DFT results

With LDA, we obtain for the point defect Zr_Al^{0} in intermetallic ZrRuAl [P31m, No. 157] (simulation box of 27 atoms) a density of electronic states g(E) within roughly 0.4 eV on either side of the Fermi level of 0.677 states/eV per atom.
With r²SCAN, we obtain for the calcium iron rhenium oxide Ca2FeReO6 [P2_1/c, No. 14] (remark: doubtful) a density of electronic states g(E) within roughly 0.4 eV on either side of the Fermi level of 0.262 states/eV per atom, a near-EF spin polarization of -99.79 % and a largest local magnetic moment (spin contribution) of 3.884 μ_B. In experiments on it, the ordered moment is 4.2 μB (monoclinic double perovskite, low-temperature phase 2, for Fe, 2 K, neutron powder diffraction).
Calculations on the point defect V_Ti^{0} (site 1 of 2) in titanium molybdenum carbide TiMoC [R3m, No. 160] (simulation box of 24 atoms) with HSE06 yield a density of electronic states g(E) within roughly 0.4 eV on either side of the Fermi level of 0.507 states/eV per atom.
Calculations on intermetallic CaAg3Ga2 [P6/mmm, No. 191] with HSE06 yield a density of electronic states g(E) within roughly 0.4 eV on either side of the Fermi level of 0.326 states/eV per atom.
Calculations on LaYZn4Ga4 [Cmmm] with GGA-PBEsol yield a density of electronic states g(E) within roughly 0.4 eV on either side of the Fermi level of 0.309 states/eV per atom and an energy of mixing ΔE_mix (reference states: YZn2Ga2 and LaZn2Ga2, both in space group I4/mmm) of 3.753 meV per atom.
Calculations on the point defect Ca_Mg (4-fold site) in magnesium silicide Mg9Si5 [P6_3/m, No. 176] (1 in every 18 substituted) with GGA-PBEsol yield a density of electronic states g(E) within roughly 0.4 eV on either side of the Fermi level of 0.127 states/eV per atom.
With HSE06, we obtain for the molybdenum ruthenium cobalt silicide MoRuCoSi3 [R3m, No. 160] a density of electronic states g(E) within roughly 0.4 eV on either side of the Fermi level of 0.256 states/eV per atom.
Calculations on the point defect Mo_Hf in AlB2-type HfB2 (1 in every 8 substituted) with MS-PBEl yield a density of electronic states g(E) within roughly 0.4 eV on either side of the Fermi level of 0.158 states/eV per atom.
With vdW-DF-C09, we obtain for the point defect H_i^{0} in intermetallic MnAu9Ag2 [P4/mmm, No. 123] (simulation box of 24 atoms) (remark: not the ground state) a density of electronic states g(E) within roughly 0.4 eV on either side of the Fermi level of 0.331 states/eV per atom, a near-EF spin polarization of -20.98 %, a net spin magnetisation per cell of 8.759 μ_B and a largest local magnetic moment (spin contribution) of 4.166 μ_B.
With r²SCAN, we obtain for the point defect Nb_i^{0} in Nb10Si6C [P-31m, No. 162] (simulation box of 34 atoms) a density of electronic states g(E) within roughly 0.4 eV on either side of the Fermi level of 0.457 states/eV per atom.
With r²SCAN, we obtain for Zr substituting for Ta (next to 8 Co and 4 Ru) in Ta2Ru3Co3 [P-4m2] (1 in 8) a density of electronic states g(E) within roughly 0.4 eV on either side of the Fermi level of 1.050 states/eV per atom.
Calculations on the point defect V_Pt^{0} (site 3 of 3) in intermetallic Ca2Pt4Ga3Al [P-4m2, No. 115] (simulation box of 30 atoms) with r2SCAN+SOC yield a density of electronic states g(E) within roughly 0.4 eV on either side of the Fermi level of 0.407 states/eV per atom.
With OFR2, we obtain for RuCu2O5 [C2/m] a density of electronic states g(E) within roughly 0.4 eV on either side of the Fermi level of 0.567 states/eV per atom.
With LDA, we obtain for the point defect Pd_Pt in intermetallic Sc3Pt2Au [P4/mmm, No. 123] (1 in every 8 substituted) a density of electronic states g(E) within roughly 0.4 eV on either side of the Fermi level of 0.708 states/eV per atom.
With HISS, we obtain for a neutral O vacancy (site 1 of 4) in Cu2ZnO4 [R3m] (28-atom cell) a density of electronic states g(E) within roughly 0.4 eV on either side of the Fermi level of 0.224 states/eV per atom.
Calculations on O substituting for C (site 1 of 2) in Nb4AlC3 [P63/mmc] (16.7% O) with HSE06 yield a density of electronic states g(E) within roughly 0.4 eV on either side of the Fermi level of 0.291 states/eV per atom.
With HSE06, we obtain for the point defect Sn_Zr (site 4 of 4) in VZr4CN4 [Cm, No. 8] (1 in every 12 substituted) a density of electronic states g(E) within roughly 0.4 eV on either side of the Fermi level of 0.275 states/eV per atom.
With GGA-PBEsol, we obtain for a neutral O vacancy (site 4 of 4) in WTiIr2O8 [Cmm2] (24-atom cell) a density of electronic states g(E) within roughly 0.4 eV on either side of the Fermi level of 0.121 states/eV per atom.
With LDA, we obtain for the magnesium platinum phosphide MgPt5P [P4/mmm, No. 123] a density of electronic states g(E) within roughly 0.4 eV on either side of the Fermi level of 0.418 states/eV per atom.
Calculations on the lanthanum gold aluminum germanide La2AuAl6Ge4 [R-3m, No. 166] with GGA-PBEsol yield a density of electronic states g(E) within roughly 0.4 eV on either side of the Fermi level of 0.303 states/eV per atom.
Calculations on a neutral Ca vacancy (20-fold site) in Ca3Cu7Ga2 [C2/m] (36-atom cell) with r2SCAN+rVV10 yield a density of electronic states g(E) within roughly 0.4 eV on either side of the Fermi level of 0.431 states/eV per atom.
Calculations on Al substituting for B in Sc2Ni6B [Fm-3m] (1 in 4) with HSE06 (remark: doubtful: the average over energy may be far from the value at the Fermi level itself, and can even change the other way) yield a density of electronic states g(E) within roughly 0.4 eV on either side of the Fermi level of 0.410 states/eV per atom.
Calculations on a neutral S-on-Tl antisite in Fe2TlS2 [I4/mmm] (25-atom cell) with r²SCAN yield a density of electronic states g(E) within roughly 0.4 eV on either side of the Fermi level of 0.413 states/eV per atom.
With r2SCAN+SOC, we obtain for the point defect Zn_Zr^{0} in intermetallic ZrZn3 [P6_3/mmc, No. 194] (simulation box of 24 atoms) a density of electronic states g(E) within roughly 0.4 eV on either side of the Fermi level of 0.430 states/eV per atom.
Calculations on ordered W0.5Mo1.5N [P-4m2, No. 115] with HSE12s yield a density of electronic states g(E) within roughly 0.4 eV on either side of the Fermi level of 0.518 states/eV per atom.
Calculations on Sb substituting for Ge in BaAuGe [P213] (1 in 8) with GGA-PBEsol yield a density of electronic states g(E) within roughly 0.4 eV on either side of the Fermi level of 0.469 states/eV per atom.
Calculations on intermetallic Ca5MgZn2 [Fmmm, No. 69] with r²SCAN yield a density of electronic states g(E) within roughly 0.4 eV on either side of the Fermi level of 0.892 states/eV per atom.
With r²SCAN, we obtain for the point defect Ca_La in intermetallic La3Pt4 [R-3, No. 148] (1 in every 12 substituted) a density of electronic states g(E) within roughly 0.4 eV on either side of the Fermi level of 0.416 states/eV per atom.
With GGA-PBEsol, we obtain for a neutral B-on-Si antisite in Fe6BSi2 [P31m] (27-atom cell) a density of electronic states g(E) within roughly 0.4 eV on either side of the Fermi level of 0.715 states/eV per atom, a near-EF spin polarization of -34.92 %, a net spin magnetisation per cell of 35.71 μ_B and a largest local magnetic moment (spin contribution) of 2.252 μ_B.
Calculations on the point defect Pd_Ag in intermetallic Ag4Al [C2/m, No. 12] (1 in every 24 substituted) with r²SCAN yield a density of electronic states g(E) within roughly 0.4 eV on either side of the Fermi level of 0.279 states/eV per atom.
Calculations on the point defect H_i^{0} in Ge4Si11C [Cm, No. 8] (simulation box of 32 atoms) with LDA yield a density of electronic states g(E) within roughly 0.4 eV on either side of the Fermi level of 0.091 states/eV per atom.
With GGA-PBEsol, we obtain for a neutral Sn-on-Sc antisite in Sc3CoAl3Sn2 [P31m] (27-atom cell) a density of electronic states g(E) within roughly 0.4 eV on either side of the Fermi level of 0.451 states/eV per atom.